C6H5ClN2 (P-1) / DFT-LDA / theoretical E_gap 2.1 eV
K4Ta3NbO12 (Im-3m), (111)-plane biaxial strain: +2% / HSE12 / theoretical E_gap 3.6 eV
Fe6PbSi (R-3m) / LAK / theoretical E_gap 0.0 eV
RbCuAg2Se2 (C2/m) / evGW0@r2SCAN / theoretical E_gap 2.8 eV
gamma''-NbNi3 (I4/mmm), +0.75% biaxial strain in the (001) plane / TM / theoretical E_gap 0.0 eV
Fe5Co6In (Immm) / PBEsol+DMFT / theoretical E_gap 0.0 eV
CdHg3Te4 (I-42m) / HISS+SOC / theoretical E_gap 0.3 eV
W3Se4STe (Cm) / DFT-LDA / theoretical E_gap 0.9 eV
Ru7Ni (P2/m), using the Fe7Ni cell parameters / HSE12s / theoretical E_gap 0.0 eV
L21 MnCo2Ge, (001) plane strained biaxially by +3%, remaining dimensions unchanged / MS-PBEl / theoretical E_gap 0.0 eV [measured: unstrained MnCo2Ge (L21 Heusler, Fm-3m): band gap 0 eV (metallic, no gap)]
Mg8SSe7 (P3m1), (0001)-plane biaxial strain: -3% / GW (G0W0 from PBEsol) / theoretical E_gap 4.0 eV
Y6P3As2Bi (C2/m) / HSE / theoretical E_gap 0.0 eV
WTiTa2O8 (Cm) / GGA-PBEsol / theoretical E_gap 0.0 eV
Ba3C (Cmme) / GGA-PBEsol / theoretical E_gap 0.0 eV
Mg4Zn3CdSe8 (C2), +4.5% uniaxial deformation along [001] / mBJ / theoretical E_gap 3.0 eV
Ni2RuAl4 (R3m) / HISS / theoretical E_gap 0.0 eV